Computed values

Within DFT-PBEsol, Fe2SiP (space group Pmc21) is found to have a lattice constant a of 2.829 Å, a b of 5.887 Å, a unit-cell parameter c of 5.285 Å, a ρ of 6.443 g/cm3, an avg. NN distance rNN of 2.243 Å and a mean separation ⟨d⟩ between iron and its 6 closest neighbors of 2.284 Å.

An atomically thin sheet of NiBr2 (two layers, parallel, Br over a deeper Br) was studied in PBE+D3(BJ), where its lattice constant a equals 3.640 Å, its avg. NN distance rNN equals 2.530 Å, its vertical height h between the lowest and highest atoms equals 8.874 Å and its center-to-center interlayer distance equals 6.050 Å.

Within PBE+D3(BJ), a sheet of Sb2SeTe2 (two layers, turned 180°, Se over Sb) is found to have a lattice constant a of 4.164 Å, an avg. NN distance rNN of 2.950 Å, a vertical height h between the lowest and highest atoms of 17.23 Å and a center-to-center interlayer distance of 9.950 Å.

GaAlAs2 (space group R3m, rhombohedral) was studied in DFT-PBE, where its lattice constant a equals 4.060 Å, its unit-cell parameter c equals 39.75 Å, its ρ equals 4.329 g/cm3, its avg. NN distance rNN equals 2.483 Å and its mean separation ⟨d⟩ between arsenic and its 4 closest neighbors equals 2.486 Å.

Within DFT-PBEsol, ZnSnO3 (space group R3m, rhombohedral) is found to have a lattice constant a of 3.398 Å, a unit-cell parameter c of 17.77 Å, a ρ of 6.506 g/cm3, an avg. NN distance rNN of 2.037 Å and a mean separation ⟨d⟩ between zinc and its 5 closest neighbors of 2.052 Å.

Within DFT-PBE, ferroelectric LiNbO3 (space group R3c) is found to have a lattice constant a of 5.186 Å, a unit-cell parameter c of 14.00 Å, a ρ of 4.517 g/cm3, an avg. NN distance rNN of 1.924 Å and a mean separation ⟨d⟩ between niobium and its 3 closest neighbors of 1.885 Å. When it is measured, a = 5.148, c = 13.848 Å (powder XRD) and the density is 4.7 g/cm³ (single crystal, Li-deficient).

An atomically thin sheet of GeSb2Se4 was studied in rev-vdW-DF2, where its lattice constant a equals 3.990 Å, its avg. NN distance rNN equals 2.785 Å and its vertical height h between the lowest and highest atoms equals 10.53 Å.

Within PBE+D3(BJ), an atomically thin sheet of TlGaSeTe (two layers, parallel, Te over a hollow) is found to have a lattice constant a of 4.071 Å, an avg. NN distance rNN of 2.657 Å, a vertical height h between the lowest and highest atoms of 13.54 Å and a center-to-center interlayer distance of 8.243 Å.

Within PBE+D3(BJ), an atomically thin sheet of TaSe2 (two layers, turned 180°, Se over Se) is found to have a lattice constant a of 3.432 Å, an avg. NN distance rNN of 2.598 Å, a vertical height h between the lowest and highest atoms of 10.21 Å and a center-to-center interlayer distance of 6.837 Å.

A sheet of PtS2 (two layers, parallel, S over Pt) was studied in PBE+D3(BJ), where its lattice constant a equals 3.537 Å, its avg. NN distance rNN equals 2.388 Å, its vertical height h between the lowest and highest atoms equals 7.851 Å and its center-to-center interlayer distance equals 5.370 Å.

PbSiGe2 (space group R3m, rhombohedral) was studied in DFT-PBEsol, where its lattice constant a equals 4.162 Å, its unit-cell parameter c equals 20.80 Å, its ρ equals 6.073 g/cm3, its avg. NN distance rNN equals 2.480 Å and its mean separation ⟨d⟩ between germanium and its 4 closest neighbors equals 2.572 Å.

A sheet of Al2GeI2 (two layers, turned 180°, I over Al) was studied in PBE+D3(BJ), where its lattice constant a equals 3.875 Å, its avg. NN distance rNN equals 2.741 Å, its vertical height h between the lowest and highest atoms equals 16.46 Å and its center-to-center interlayer distance equals 9.973 Å.

Within DFT-PBEsol, monteponite (CdO) is found to have a lattice constant a of 4.690 Å, a ρ of 8.267 g/cm3, an avg. NN distance rNN of 2.345 Å and a mean separation ⟨d⟩ between cadmium and its 6 closest neighbors of 2.345 Å. In experiments on it, a = 4.695 Å (298 K) and the density is 8150 kg/m³ (cubic, 298 K).

Within PBE+D3(BJ), an atomically thin sheet of TiSe2 (two layers, parallel, Se over Se) is found to have a lattice constant a of 3.479 Å, an avg. NN distance rNN of 2.544 Å, a vertical height h between the lowest and highest atoms of 9.680 Å and a center-to-center interlayer distance of 6.545 Å.

Pd2SnGe (space group Pmn21, orthorhombic) was studied in DFT (r2SCAN), where its lattice constant a equals 3.628 Å, its b equals 6.156 Å, its unit-cell parameter c equals 6.374 Å, its ρ equals 9.430 g/cm3, its avg. NN distance rNN equals 2.579 Å and its mean separation ⟨d⟩ between tin and its 8 closest neighbors equals 2.840 Å.

Within DFT-PBEsol, Co3Ge2 (space group P-6m2, hexagonal) is found to have a lattice constant a of 3.873 Å, a unit-cell parameter c of 4.794 Å, a ρ of 8.588 g/cm3, an avg. NN distance rNN of 2.303 Å and a mean separation ⟨d⟩ between germanium and its 3 closest neighbors of 2.337 Å.

Within DFT-PBE, FePt2Ni (space group P4/mmm, tetragonal) is found to have a lattice constant a of 3.865 Å, a unit-cell parameter c of 3.683 Å, a ρ of 15.23 g/cm3, an avg. NN distance rNN of 2.669 Å and a mean separation ⟨d⟩ between nickel and its 12 closest neighbors of 2.690 Å. When it is measured, a = 3.871, c = 3.635 Å (ferronickelplatinum) and the density is 15.39 g/cm³ (ferronickelplatinum).

Within DFT-PBE, Ba3SrBi2 (space group Immm, orthorhombic) is found to have a lattice constant a of 5.314 Å, a b of 5.353 Å, a unit-cell parameter c of 18.99 Å, a ρ of 5.640 g/cm3, an avg. NN distance rNN of 3.621 Å and a mean separation ⟨d⟩ between bismuth and its 9 closest neighbors of 3.750 Å.

Within PBE+D3(BJ), an atomically thin sheet of BiSbSe2Te (two layers, parallel, Se over Se) is found to have a lattice constant a of 4.139 Å, an avg. NN distance rNN of 2.899 Å, a vertical height h between the lowest and highest atoms of 17.98 Å and a center-to-center interlayer distance of 10.73 Å.

SiSe2 (space group Ibam, orthorhombic) was studied in PBE+D3(BJ), where its lattice constant a equals 5.856 Å, its b equals 9.466 Å, its unit-cell parameter c equals 5.838 Å, its ρ equals 3.818 g/cm3, its avg. NN distance rNN equals 2.297 Å and its mean separation ⟨d⟩ between selenium and its 2 closest neighbors equals 2.297 Å. Experimentally, it has a = 5.998 Å (structure determination, on the paper's own axes) and a density of 3.65 g/cm³.

Within DFT (r2SCAN), CsSnIBr2 (space group P4/mmm, tetragonal) is found to have a lattice constant a of 5.846 Å, a unit-cell parameter c of 6.258 Å, a ρ of 4.179 g/cm3, an avg. NN distance rNN of 3.206 Å and a mean separation ⟨d⟩ between iodine and its 2 closest neighbors of 3.129 Å.

A sheet of Bi2Se3 (two layers, parallel, Se over Se) was studied in PBE+D3(BJ), where its lattice constant a equals 4.115 Å, its avg. NN distance rNN equals 2.898 Å, its vertical height h between the lowest and highest atoms equals 17.58 Å and its center-to-center interlayer distance equals 10.54 Å.

Within PBE+D3(BJ), a sheet of InGaS2 (two layers, parallel, S over a hollow) is found to have a lattice constant a of 3.727 Å, an avg. NN distance rNN of 2.447 Å, a vertical height h between the lowest and highest atoms of 12.87 Å and a center-to-center interlayer distance of 7.920 Å.

Within PBE+D3(BJ), a sheet of NbS2 (two layers, turned 180°, S over Nb) is found to have a lattice constant a of 3.325 Å, an avg. NN distance rNN of 2.468 Å, a vertical height h between the lowest and highest atoms of 8.980 Å and a center-to-center interlayer distance of 5.872 Å.